r2SCAN run on δ-AuSn finished: average volume per atom = 23.0 Å³/atom [observed: volume 22.35 Å³/atom (diffraction)]